Computed values

Within GFN1-xTB (tight binding), anatase (TiO2) is found to have a V/N of 10.2 Å³ per atom. Experimentally, TiO2 (I41/amd) has a volume of 11.36 Å³/atom (diffraction).
Within DFT (PBEsol), monoclinic scandium tantalum niobium oxide Sc2TaNbO8 (space group P2, no. 3) is found to have a V/N of 11.6 Å³ per atom.
orthorhombic Si5C3Ge2 (space group Imm2, no. 44) (at a pressure of 1.5 GPa) was studied in PET-MAD-S 1.6 (machine-learned potential), where its V/N equals 14.4 Å³ per atom.
Within PBE+U, tetragonal barium iron tungsten oxide Ba2FeWO6 (space group I4/mmm, no. 139) is found to have a V/N of 14.1 Å³ per atom. In experiments on Ba2FeWO6 (I4/mmm), the volume is 13.38 Å³/atom (diffraction).
tetragonal barium titanium zirconium oxide Ba2TiZrO6 (space group P4/mmm, no. 123) (+1% axial strain in the [100] direction) was studied in DFT (PBEsol), where its V/N equals 13.6 Å³ per atom.
Within PET-OMat-S (machine-learned potential), orthorhombic barium copper fluoride BaCuF4 (space group Cmc21, no. 36) is found to have a V/N of 15.2 Å³ per atom. Measurements on it find a volume of 14.46 Å³/atom (diffraction).
Ruddlesden-Popper Sr2ZrO4 (-0.8% axial strain in the [001] direction) was studied in DFT (PBEsol), where its V/N equals 15.1 Å³ per atom.
Within r2SCAN meta-GGA, GaAlSb2 (space group R3m) is found to have a V/N of 29.1 Å³ per atom.
Within DFT (PBEsol), tetragonal strontium lead titanium oxide SrPbTi2O6 (space group P4/mmm, no. 123) (P4/mmm atomic arrangement with 33% mixed pairs) (remark: doubtful: the cell's symmetry or starting geometry may have kept it from a lower structure) is found to have a V/N of 12.0 Å³ per atom.
Si5GeP8 (space group Pm) (-3% biaxial strain in the (010) plane) was studied in DFT (PBE), where its V/N equals 19.7 Å³ per atom.
Within SevenNet-l3i5 (machine-learned potential), ThZnSe3 (space group Cmcm) is found to have a V/N of 24.2 Å³ per atom.
FeSi-type RuSi (space group P213) was studied in MACE-MPA-0 (machine-learned potential), where its V/N equals 13.2 Å³ per atom.
alpha-CsCl was studied in r2SCAN+rVV10, where its V/N equals 34.2 Å³ per atom. In the lab, it shows a volume of 35.04 Å³/atom (diffraction).
Within DFT (PBEsol), monoclinic bismuth phosphide BiP6 (space group C2/m, no. 12) (+0.5% axial strain in the [001] direction) is found to have a V/N of 18.4 Å³ per atom.
Within DFT (PBEsol), trigonal Zr4Al2CO (space group P-3m1, no. 164) is found to have a V/N of 16.4 Å³ per atom.
Within DFT (PBE), tetragonal Co6Zn2BN (space group P4/mmm, no. 123) is found to have a V/N of 10.6 Å³ per atom.
Within DFT (PBEsol), cubic Ge3As4 (space group Fd-3m, no. 227) is found to have a V/N of 22.1 Å³ per atom.
tetragonal intermetallic In4Sn3Pb (space group I-42m, no. 121) was studied in DFT (PBEsol), where its V/N equals 27.1 Å³ per atom.
trigonal MgGeN2 (space group P3m1, no. 156) was studied in PBE+D3, where its V/N equals 12.1 Å³ per atom.
Within DFT (PBE), B2 FeCo is found to have a V/N of 11.5 Å³ per atom. As measured, it has a volume of 11.66 Å³/atom (diffraction).
rhombohedral yttrium cadmium indium oxide YCdInO4 (space group R3m, no. 160) (at a pressure of 7.5 GPa) was studied in DFT (PBEsol), where its V/N equals 14.2 Å³ per atom.
Within DFT-LDA, zinc-blende HgTe (+1.6% axial strain in the [110] direction) is found to have a V/N of 33.3 Å³ per atom. When unstrained HgTe (F-43m) is measured, the volume is 33.50 Å³/atom (diffraction).
monoclinic mercury zinc sulfide HgZnS2 (space group P2, no. 3) (-1.2% axial strain in the [001] direction) was studied in DFT (PBEsol), where its V/N equals 19.7 Å³ per atom.
Within DFT (PBE), tetragonal lanthanum yttrium platinum silicide LaYPt4Si4 (space group P4mm, no. 99) is found to have a V/N of 18.0 Å³ per atom.